Task: estimate the PBEsol result for Pd<sub>2</sub>PtZr in P4/mmm, #123 (remark: doubtful: the average over energy may be far from the value at the Fermi level itself, and can even change the other way).
Answer: D(E) averaged from about 0.2 eV below to about 0.2 eV above E<sub>F</sub> 0.248 states/eV per atom and avg. Fermi velocity v<sub>F</sub> 3.142 10⁵ m/s

Q: What does MACE-MPA-0 (machine-learned potential) give for In3BNP3 in Cm?
A: The θ<sub>D</sub> from the mean sound velocity is 242.8 K.

Q: What does r2SCAN give for ZnHg<sub>2</sub>Cd<sub>2</sub>S<sub>5</sub> in I-4m2, #119 (-1.5% (001) biaxial strain) (remark: without LO-TO splitting)?
A: The highest Γ-point phonon frequency is 303 1/cm.

Task: estimate the r2SCAN result for CoTi<sub>2</sub> in I4/mcm, #140.
Answer: volume per atom 14.7 A^3/atom
Experiment gives CoTi2 (Fd-3m) a volume of 12.70 Å³/atom (diffraction).

Task: estimate the r2SCAN+D3(BJ) result for NbLaSr<sub>2</sub>O<sub>6</sub> in C2/m, #12.
Answer: volume per atom 15.0 A^3/atom

Q: What does SCAN give for InAl<sub>5</sub>As<sub>6</sub> in P-31m, #162 (uniaxial [1-100] strain of -2%)?
A: The D(E) averaged from about 0.4 eV below to about 0.4 eV above E<sub>F</sub> is 0.275 states/eV per atom.

Q: What does r2SCAN give for Al5P3As2 in R3m?
A: The E<sub>form</sub> is -0.69 eV/atom.

Task: estimate the HSE06 result for In<sub>4</sub>NAs<sub>3</sub> in R3m, #160 (-2.4% (0001) biaxial strain, out-of-plane dimension fixed).
Answer: calculated band-gap energy 0.00 eV

Task: estimate the r2SCAN-L result for rutile-type RuO<sub>2</sub> (+2% (110) biaxial strain).
Answer: D(E) averaged from about 0.2 eV below to about 0.2 eV above E<sub>F</sub> 0.570 states/eV per atom

Q: What does r2SCAN+rVV10 give for Rb2Au2SeS3 in Amm2 (remark: doubtful: it includes the strain energy of another functional's geometry)?
A: The E<sub>form</sub> is -0.73 eV/atom.

Task: estimate the r2SCAN result for PbCl2 in P21/m (+1.5% biaxial strain in the (100) plane).
Answer: volume per atom 30.2 A^3/atom
In the lab, unstrained PbCl2 (Pnma) shows a volume of 25.91 Å³/atom (diffraction).

Task: estimate the HSEsol result for BaPdAgSnGe in Imm2.
Answer: volume per atom 23.1 A^3/atom

Task: estimate the evGW0@r2SCAN result for In<sub>2</sub>Al<sub>3</sub>P<sub>4</sub>Sb in P1, #1.
Answer: calculated band-gap energy 2.13 eV

Q: What does PBEsol give for ZrSnSi<sub>2</sub>O<sub>7</sub> in C2, #5 (remark: without LO-TO splitting)?
A: The highest Γ-point phonon frequency is 996 1/cm.

Q: What does PBEsol give for YLuPBiO<sub>8</sub> in I-4m2, #119?
A: The volume per atom is 13.5 A^3/atom.

Task: estimate the PET-OMat-S+D3(BJ) (machine-learned potential) result for AlGa<sub>3</sub>PAs<sub>3</sub> in P3m1, #156 (+2% (0001) biaxial strain).
Answer: volume per atom 22.9 A^3/atom

Q: What does PBEsol give for Ga<sub>2</sub>MgGeN<sub>4</sub> in I-42m, #121?
A: The c<sub>13</sub> is 142.9 GPa, the c<sub>33</sub> is 229.1 GPa, the c<sub>44</sub> is 143.1 GPa, the Poisson's ratio ν<sub>H</sub> in the Hill approximation is 0.271, the isotropic aggregate V<sub>P</sub> is 7.543 km s⁻¹ and the aggregate shear-wave velocity V<sub>S</sub> is 4.226 km s⁻¹.

Task: estimate the r2SCAN result for CoLaSi in I4<sub>1</sub>md, #109.
Answer: D(E) averaged from about 0.2 eV below to about 0.2 eV above E<sub>F</sub> 0.748 states/eV per atom

Task: estimate the evGW0@r2SCAN result for HfBa<sub>4</sub>Ge<sub>3</sub>O<sub>12</sub> in P4/mmm, #123.
Answer: calculated band-gap energy 3.75 eV

Task: estimate the HSE06 result for Al<sub>5</sub>Nb<sub>3</sub>As in C2, #5 (remark: without LO-TO splitting).
Answer: highest Γ-point phonon frequency 369 1/cm

Task: estimate the r2SCAN result for ReRb<sub>2</sub>CsO<sub>4</sub> in I-4, #82.
Answer: volume per atom 22.1 A^3/atom

Task: estimate the r2SCAN+SOC result for CdZnSeTe in I212121 (at 4 GPa).
Answer: calculated band-gap energy 1.10 eV

Q: What does PBEsol give for L10 FeNi in P4/mmm, #123 (uniaxial [100] strain of +1.5%)?
A: The total magnetic moment per atom is 1.62 μB per atom.
In experiments on unstrained Fe0.5Ni0.5 (alloy, Fm-3m), the saturation moment per atom is 1.65 μB (magnetisation).

Task: estimate the PBEsol result for Ga3In2Bi5 in I-4m2.
Answer: c<sub>33</sub> 54.14 GPa, c<sub>44</sub> 20.92 GPa, Poisson's ratio ν<sub>H</sub> in the Hill approximation 0.319, isotropic aggregate V<sub>P</sub> 2.899 km s⁻¹, aggregate shear-wave velocity V<sub>S</sub> 1.495 km s⁻¹ and θ<sub>D</sub> from the mean sound velocity 153.6 K